DFT results

AgAlTe2 (I-42d)
functional: GGA-PBEsol
volume: 30 Å³/atom
experiment: volume 29.31 Å³/atom (diffraction)

melilite-type Sr2MgSi2O7
functional: optB88-vdW
volume: 14 Å³/atom
experiment: volume 13.81 Å³/atom (293 K, diffraction)

skutterudite RhSb3
functional: OFR2
volume: 25 Å³/atom
experiment: volume 24.59 Å³/atom (diffraction)

Cs5P5Se12 (P-4)
functional: r²SCAN
volume: 35 Å³/atom
experiment: volume 33.46 Å³/atom (292 K, diffraction)

scheelite-type EuWO4
functional: BLYP
volume: 15 Å³/atom

lanthanum copper manganese sulfide (La4Cu6MnS10) (P-1)
functional: GGA-PBEsol
volume: 19 Å³/atom
experiment: volume 19.36 Å³/atom (diffraction)

2-MnP4
functional: BLYP
volume: 16 Å³/atom
experiment: volume 14.61 Å³/atom (diffraction)

B11 TiAg (P4/nmm)
functional: PBE+D3
volume: 17 Å³/atom
experiment: TiAg (P4/mmm): volume 17.17 Å³/atom (diffraction)